Calculated properties

At the DFT (PBEsol) level, Bi2Ga4PSb (I-42m) (under uniaxial strain of +3% in the [001] direction) shows a V/N of 27.8 Å3/atom.

According to DFT-LDA, CsK4 (C2/m) has a lowest q = 0 optical phonon frequency ν_opt (minus sign if imaginary) of 20.12 cm^-1.

At the DFT (PBEsol) level, HgSeTeZn (P3m1) shows an E_form of -0.32 eV per atom.

At the DFT (PBEsol) level, CN2Ta3 (C2/m) (under uniaxial strain of +0.5% in the [100] direction) shows a D(E) averaged from about 0.4 eV below to about 0.4 eV above E_F of 0.369 states/eV per atom, an E_strain of 0.251 meV per atom and a stress along the uniaxial loading direction (positive for tension) of 1.708 GPa.

According to PBE+U, F6FeGaRb (Imma) has a V/N of 16.0 Å3/atom.

According to DFT (PBE), Ge3Sn (P-4m2) (ε_biax = +2% in the (100) plane) has a D(E) averaged from about 0.2 eV below to about 0.2 eV above E_F of 0.083 states/eV per atom, an E_strain of 7.364 meV per atom and a half-trace of the in-plane stress tensor (compression negative) of 2.080 GPa.

According to DFT (PBE), Cs2I6PbSn (P4/mmm) has a hole effective mass (harmonic mean over directions) of 0.096 mₑ.

According to GW (G0W0 from PBE), AlGa3O6 (Cm) (ε_biax = +2% in the (010) plane) has a calculated lowest direct bandgap of 4.553 eV. Experimentally, Al0.5Ga1.5O3 (alloy, monoclinic beta, C2/m) has a band gap of 5.15 eV (film, XPS energy loss onset).

At the PET-OMAD-S (machine-learned potential) level, rubidium aluminate (Fd-3m) shows a V/N of 16.3 Å3/atom. As measured, it has a volume of 15.47 Å³/atom (diffraction).

According to DFT (PBE), CrHfCN (Pm) (on the lattice of CrTiCN) has a D(E) averaged from about 0.4 eV below to about 0.4 eV above E_F of 0.237 states/eV per atom and a maximum spin magnetic moment on a single atom of 1.771 μ_B.

According to DFT (PBE), a freestanding sheet of tin selenide has an ionization potential (IP) of 4.61 eV.

At the GW (G0W0 from PBE) level, Ca3PSb (Pmm2) (biaxially strained by -2.25% in the (010) plane, cell otherwise fixed) shows a calculated lowest direct bandgap of 0.864 eV.

At the DFT (PBEsol) level, AlIn2P5Sb2 (Cm) (cell parameters taken from In2Ga2AlP5) shows a mean NN distance of 2.423 Å and an avg. NN distance at the Sb site (4 neighbors) of 2.627 Å.

At the revTPSS level, LaFeO3 (Pm-3m) shows a calculated energy gap of 0.00 eV.

At the WC level, MgTe (F-43m) shows a Hill shear modulus of 11.44 GPa, a Young's modulus (Voigt–Reuss–Hill average) of 31.06 GPa, a stiffness matrix element C11 of 45.46 GPa, a stiffness matrix element C12 of 31.88 GPa and a stiffness matrix element C44 of 16.22 GPa.

At the vdW-DF-cx level, N3NbTi2 (Cmmm) shows an E_form of -1.93 eV per atom.